Q: What does DFT-r2SCAN give for LiMg3La2Pd4 (space group C222)?
A: The atomic volume is 21.0 Å³ per atom.

Experimentally, InS (Pnnm) has a volume of 23.29 Å³/atom (diffraction).
Q: What does r2SCAN+D3(BJ) give for InS (space group R-3m)?
A: The atomic volume is 26.5 Å³ per atom.